Relaxed structures from a DFT study of 2H-MoTe2 (P63/mmc) with Zr on 4.17% of the Mo sites (5.4×10²⁰ cm⁻³); bulk layered crystal, periodic array of neutral dopants, at the undoped r2SCAN+rVV10 lattice

They can include metastable forms, forms that only their symmetry keeps from distorting, and reference structures, such as a clean host or a free molecule. Many lattices were held, and may come from another functional.

A doped cell (23 Mo, 48 Te and 1 Zr atoms, net moment 1.9 μB), relaxed in r2SCAN+rVV10 on the undoped crystal's lattice:
72
Lattice="0 12.2706 0 -10.6266 6.1353 0 0 0 14.1809" pbc="T T T"
Te -7.043 4.066 1.729
Te 0 4.208 1.705
Te -8.753 7.099 1.705
Te -5.272 7.135 1.729
Te -1.772 7.206 1.729
Te -3.583 10.201 1.729
Te -1.874 13.234 1.705
Te -8.855 13.341 1.729
Te -5.355 13.27 1.729
Te -3.516 4.075 1.771
Te -7.11 10.211 1.771
Te 0 10.255 1.771
Zr 0 2.045 3.545
Mo -5.3 5.105 3.545
Mo -1.775 5.204 3.545
Mo -7.003 8.138 3.545
Mo -3.542 8.18 3.545
Mo 0 8.196 3.545
Mo -5.327 11.24 3.545
Mo -1.848 11.199 3.545
Mo -8.851 11.34 3.545
Mo -7.084 14.316 3.545
Mo -3.624 14.273 3.545
Mo -8.778 17.334 3.545
Te -3.516 4.075 5.319
Te -7.11 10.211 5.319
Te 0 10.255 5.319
Te -7.043 4.066 5.362
Te 0 4.208 5.386
Te -8.753 7.099 5.386
Te -5.272 7.135 5.362
Te -1.772 7.206 5.362
Te -3.583 10.201 5.362
Te -1.874 13.234 5.386
Te -8.855 13.341 5.362
Te -5.355 13.27 5.362
Te -3.544 2.045 8.84
Te 0 2.045 8.837
Te -8.855 5.112 8.84
Te -5.312 5.112 8.837
Te -1.772 5.114 8.84
Te -7.083 8.18 8.84
Te -3.542 8.18 8.841
Te 0 8.182 8.837
Te -8.855 11.249 8.84
Te -5.315 11.247 8.837
Te -1.772 11.247 8.84
Te -7.084 14.316 8.841
Mo -1.772 1.022 10.636
Mo -7.082 4.091 10.636
Mo -3.544 4.091 10.636
Mo 0 4.091 10.636
Mo -8.855 7.157 10.636
Mo -5.313 7.155 10.636
Mo -1.769 7.16 10.636
Mo -7.083 10.226 10.636
Mo -3.545 10.226 10.636
Mo 0 10.224 10.636
Mo -8.857 13.295 10.636
Mo -5.314 13.291 10.636
Te -3.544 2.045 12.431
Te 0 2.045 12.434
Te -8.855 5.112 12.431
Te -5.312 5.112 12.434
Te -1.772 5.114 12.431
Te -7.083 8.18 12.431
Te -3.542 8.18 12.43
Te 0 8.182 12.434
Te -8.855 11.249 12.431
Te -5.315 11.247 12.434
Te -1.772 11.247 12.431
Te -7.084 14.316 12.43

A doped cell (23 Mo, 48 Te and 1 Zr atoms, net moment 2 μB), relaxed in r2SCAN+rVV10 on the undoped crystal's lattice:
72
Lattice="0 12.2706 0 -10.6266 6.1353 0 0 0 14.1809" pbc="T T T"
Te -8.751 7.098 1.695
Te -5.262 7.127 1.711
Te -1.769 7.211 1.716
Te -3.561 10.206 1.749
Te -10.623 10.339 1.716
Te -1.869 13.233 1.695
Te -8.85 13.346 1.715
Te -5.356 13.263 1.711
Te -7.058 16.341 1.75
Te -10.622 16.371 1.748
Te -3.512 4.065 1.787
Te -7.106 10.201 1.787
Mo -5.296 5.119 3.545
Mo -1.765 5.236 3.545
Zr -10.624 8.147 3.545
Mo -6.985 8.102 3.545
Mo -3.547 8.161 3.545
Mo -1.785 11.203 3.545
Mo -5.321 11.255 3.545
Mo -8.853 11.371 3.545
Mo -3.635 14.238 3.545
Mo -10.622 14.323 3.545
Mo -7.072 14.295 3.545
Mo -8.834 17.339 3.545
Te -3.512 4.065 5.304
Te -7.106 10.201 5.304
Te -3.561 10.206 5.341
Te -7.058 16.341 5.34
Te -10.622 16.371 5.342
Te -8.751 7.098 5.395
Te -5.262 7.127 5.379
Te -1.769 7.211 5.374
Te -10.623 10.339 5.374
Te -1.869 13.233 5.396
Te -8.85 13.346 5.375
Te -5.356 13.263 5.38
Te -3.548 2.047 8.84
Te -0.003 2.048 8.837
Te -8.859 5.115 8.84
Te -5.315 5.113 8.836
Te -1.776 5.116 8.84
Te -7.086 8.183 8.841
Te -3.546 8.184 8.842
Te -0.003 8.183 8.838
Te -5.318 11.248 8.836
Te -8.858 11.251 8.84
Te -1.774 11.25 8.84
Te -7.088 14.319 8.842
Mo -1.775 1.025 10.636
Mo -7.085 4.094 10.636
Mo -3.548 4.094 10.636
Mo -0.003 4.094 10.636
Mo -8.859 7.161 10.636
Mo -5.316 7.157 10.636
Mo -1.773 7.161 10.636
Mo -7.086 10.229 10.636
Mo -3.548 10.23 10.636
Mo -0.003 10.226 10.636
Mo -8.86 13.296 10.636
Mo -5.318 13.292 10.636
Te -3.548 2.047 12.431
Te -0.003 2.048 12.435
Te -8.859 5.115 12.431
Te -5.315 5.113 12.435
Te -1.776 5.116 12.432
Te -7.086 8.183 12.431
Te -3.546 8.184 12.429
Te -0.003 8.183 12.433
Te -5.318 11.248 12.435
Te -8.858 11.251 12.432
Te -1.774 11.25 12.431
Te -7.088 14.319 12.429
